First-principles data

MS-B86bl gives Ta2Si3C5 (P3m1) (-1.5% uniaxial strain along [0001]) an atomic volume of 11.9 Å^3/atom.
r2SCAN meta-GGA predicts that Pt3Pd6TlCd2 (C2/m) has an atomic volume of 16.2 Å^3/atom.
PET-OMat-S (machine-learned potential) predicts that Sr4SeTe3 (Cmmm) has an atomic volume of 36.3 Å^3/atom.
HSE06 hybrid DFT predicts that Au2CdSiSe3Te (Cm) has an atomic volume of 26.6 Å^3/atom.
PET-OMat-S (machine-learned potential) predicts that BaCuGaSn2 (I4mm) has an atomic volume of 25.4 Å^3/atom.
HSE06 hybrid DFT gives SrAlAuS3 (Cmcm) an atomic volume of 22.0 Å^3/atom.
optB88-vdW predicts that Pt5AlSi (P4/mmm) has an atomic volume of 15.6 Å^3/atom.
Measurements on unstrained TiAg (P4/mmm) find a volume of 17.17 Å³/atom (diffraction). DFT (PBEsol) gives B11 TiAg (P4/nmm) (+1.6% uniaxial strain along [110]) an atomic volume of 16.7 Å^3/atom.
When Pd3Sn (Pm-3m) is measured, the volume is 15.71 Å³/atom (diffraction). DFT (PBEsol) gives Pd3Sn (Pmmn) an atomic volume of 15.7 Å^3/atom.
r2SCAN meta-GGA predicts that Hf2Mn3Fe (R-3m) (+2% uniaxial strain along [0001]) (remark: doubtful) has an atomic volume of 14.5 Å^3/atom.
HSE06 hybrid DFT gives Zn2GeTe4 (I-42m) (-0.75% uniaxial strain along [100]) an atomic volume of 31.2 Å^3/atom.
optB88-vdW predicts that Ba2IrAuN (P4/mmm) has an atomic volume of 25.1 Å^3/atom.
PET-OMat-S (machine-learned potential) gives Fe9Ge (C2/m) an atomic volume of 11.6 Å^3/atom.
Measurements on unstrained CdF2 (Fm-3m) find a volume of 13.03 Å³/atom (diffraction). PET-MAD-S 1.6 (machine-learned potential) predicts that fluorite cadmium difluoride (-1.5% uniaxial strain along [111]) has an atomic volume of 13.0 Å^3/atom.
r2SCAN meta-GGA gives MgB2C2 (Pnnm) an atomic volume of 9.2 Å^3/atom.
GFN1-xTB (tight binding) gives W2MoS6 (Cm) (remark: doubtful: it relaxed to a cell whose proportions differ from the given one's by over 8%) an atomic volume of 17.1 Å^3/atom.
DFT (PBEsol) predicts that In7NSb6 (R3m) has an atomic volume of 31.8 Å^3/atom.
DFT-LDA predicts that TaWCo6 (P4/mmm) has an atomic volume of 11.1 Å^3/atom.
HSE06 hybrid DFT gives InGa2Al2N5 (Imm2) an atomic volume of 11.7 Å^3/atom.
DFT (PBEsol) predicts that CaBiN (Pmmn) has an atomic volume of 21.1 Å^3/atom.
In experiments on ZrCu2In (Fm-3m) at ambient pressure, the volume is 16.15 Å³/atom (diffraction). PET-OMAD-S (machine-learned potential) gives Heusler ZrCu2In (at 8 GPa) an atomic volume of 15.0 Å^3/atom.
SevenNet-0 (machine-learned potential) gives InGa4N2As3 (R3m) an atomic volume of 19.9 Å^3/atom.
HSE06 hybrid DFT predicts that A15 Mo3Sn (Pm-3n) has an atomic volume of 16.3 Å^3/atom.
In the lab, unstrained TiC (Fm-3m) shows a volume of 10.13 Å³/atom (diffraction). PET-MAD-S 1.6 (machine-learned potential) gives cubic titanium(IV) carbide (+1.5% uniaxial strain along [001]) an atomic volume of 10.3 Å^3/atom.
In experiments on TaNi3 (I4/mmm), the volume is 12.26 Å³/atom (diffraction). DFT-LDA predicts that D022 TaNi3 has an atomic volume of 11.6 Å^3/atom.
When MgO (Fm-3m) is measured, the volume is 9.35 Å³/atom (300 K, diffraction). PET-OMAD-S (machine-learned potential) gives sodalite-type magnesium monoxide an atomic volume of 14.6 Å^3/atom.
DFT (PBEsol) predicts that HfZrNb2Ge2 (I4mm) has an atomic volume of 18.0 Å^3/atom.
HSE06 hybrid DFT gives LaYBi2 (R-3m) an atomic volume of 33.9 Å^3/atom.
Experiment gives MgTe (P63mc) at ambient pressure a volume of 33.00 Å³/atom (diffraction). optB88-vdW gives magnesium telluride (P4_2/mnm) (at 0.5 GPa) an atomic volume of 35.9 Å^3/atom.
PBEsol+D3(BJ) gives ordered Ga0.5Al0.5As (P3m1) (+1% biaxial strain in the (0001) plane) an atomic volume of 22.7 Å^3/atom.
PBEsol+D3 predicts that GaSeH (P1) has an atomic volume of 19.7 Å^3/atom.
r2SCAN-L predicts that SnGe3 (P3m1) (-2% uniaxial strain along [11-20]) has an atomic volume of 25.8 Å^3/atom.